Computed values

formula & space group & system & functional & result & lab value \\
\hline
Ti$_3$WSi$_8$ & Amm2, no. 38 & - & SevenNet-0 (machine-learned potential) & lowest zone-center optical phonon frequency (negative if imaginary) 20.68 cm^-1 & - \\
Sb$_2$Se$_2$Te & R$\bar{3}$m, no. 166 & uniaxial [1$\bar{1}$00] strain of -0.5% & PBE+D3(BJ) & mean atomic volume 28 Å3/atom & unstrained Sb2Se2Te (R3m): volume 28.79 Å³/atom (diffraction) \\
C11b TaNi$_2$ & - & - & PBE & density of states within about 0.2 eV of the Fermi energy 0.444 states/eV per atom; ⟨v$_F$⟩ 4.139 10⁵ m/s; polarization-averaged intraband plasma energy 4.129 eV; in-plane Drude plasma frequency 4.268 eV; c-axis Drude plasma frequency 3.836 eV; orientation-averaged ρλ product 13.40 10⁻¹⁶ Ω m² & - \\
NiPt & P-6m2 & - & PET-OMat-S (machine-learned potential) & E$_f$ 0.0 eV/atom & NiPt (P4/mmm): formation enthalpy -19 kJ/mol (298 K, calorimetry) \\
TiNb$_2$MoN$_4$ & P3m1, no. 156 & biaxial ε$_∥$ = +1%, (11$\bar{2}$0) plane & PBEsol & mean atomic volume 10 Å3/atom & - \\
CdHgZnS$_3$ & P3m1, no. 156 & biaxial ε$_∥$ = -2.4%, (0001) plane & SevenNet-0 (machine-learned potential) & lowest zone-center optical phonon frequency (negative if imaginary) 29.91 cm^-1 & - \\
cubic perovskite BaHfS$_3$ & - & - & PBEsol & electron effective mass m* 0.21 m_0 & - \\
PbO & - & free-standing 2D crystal, under an in-plane biaxial strain of +1.5% & PBE & average nearest-neighbour interatomic distance 2.366 Å; out-of-plane distance between the outermost atoms 2.348 Å; minimum distance from Pb to its nearest neighbors 2.366 Å; longest Pb–X distance (X = first-shell neighbor) 2.366 Å & - \\